Calculated properties

- LaAgAl (Pnma), neutral Al vacancy defect, Al-rich: r²SCAN unrelaxed formation energy 1.45 eV, change of net moment 0.0 μB
- ordered Mg$_{0.5}$Cd$_{0.5}$O (R-3m), Cd vacancy defect: r2SCAN with HSE06 band edges transition level above valence band (-1/-2) 0.96 eV, transition level below conduction band (-1/-2) 1.97 eV
- Pb$_x$La$_{1-x}$Se (x = 0.5) (Fm-3m), random substitutional alloy: r2SCAN+rVV10 (remark: The cell didn't keep the structure that is given, since its atoms moved up to 1.4 Å from their sites, so its values are those of a distorted form) mean lengths of the given structures bonds (Pb–Se) 3.24 Å, mean lengths of the given structures bonds (La–Se) 3.08 Å
- HfZrO4 (P-1), neutral Hf vacancy, Hf-rich: r²SCAN defect formation energy 15.3 eV
- Pb$_x$Zn$_{1-x}$S (x = 0.636) (Fm-3m), random substitutional alloy: r2SCAN+rVV10 (remark: The cell didn't keep the structure that is given, since its atoms moved up to 1.4 Å from their sites, so its values are those of a distorted form) mixing energy 25.6 meV/atom, interaction parameter 0.221 eV per shared site, density 6.49 g/cm³, volume above Vegard's law 8.7 %
- Ag$_2$HgGeS$_4$ (I-42m), (101) slab, terminated by half a plane of Hg over S, from the bulk band edges: r²SCAN ionization potential 5.7 eV
- CrF$_2$ (P2$_1$/c): r2SCAN+U nearest neighbours (Cr–F) 1.98 Å
- Mg$_2$HgZnS$_4$ (I-42m), Mg vacancy defect: r2SCAN with HSE06 band edges (remark: further charges may be stable) unpaired electrons (charge +4) 0.00, unpaired electrons (charge +2) 0.00, unpaired electrons (charge 0) 0.00, unpaired electrons (charge -1) 1, unpaired electrons (charge -2) 0.00
- MoSeS (P63/mmc), random alloy: HSE theoretical band gap 1.4 eV [observed: MoSeS (P3m1): optical gap 1.78 eV (film, 1 layer, 0 K, photoluminescence of the neutral exciton)]
- InGaZnO$_4$ (P2/m), complex formed by antisite Ga on the Zn sublattice and a Zn vacancy defect, an ordered alloy: HSE binding energy (positive if they attract) (Ga_Zn(+1) + v_Zn(-2) → Ga_Zn–v_Zn(-1)) 0.89 eV
- Ca2FeCoB2 (P-4m2): r2SCAN+rVV10 nearest neighbours (Co–B) 1.97 Å, nearest neighbours (Fe–B) 1.97 Å, nearest neighbours (Ca–Fe) 2.94 Å
- PuBr3-type DyCl$_3$, (001) slab, terminated by Cl over DyCl: r2SCAN+rVV10 (remark: 4f levels left out) tensile surface stress averaged over directions 0.9 N/m
- dolomite-type MnSn(BO$_3$)$_2$, (01-12) slab, terminated by half a plane of B$_2$O$_2$ over 2 O, from the bulk band edges: HSE electron affinity 3.7 eV
- Mg$_2$Ir$_5$SiB$_2$ (P4/mbm), (210) slab, terminated by MgIr$_2$ (out of Mg$_2$Ir$_3$Si) over Mg: r²SCAN work function 4.7 eV
- 6H-ZnSe, (10-10) slab, terminated by half a plane of ZnSe over ZnSe, from the bulk band edges: r²SCAN ionization potential 6.0 eV [observed: ZnSe (phase not stated): ionisation energy 6.82 eV (photothreshold)]
- CaZn2(PO4)2 (P-1), (010) surface, ending in O over Zn, from the bulk band edges: HSE ionization potential 8.3 eV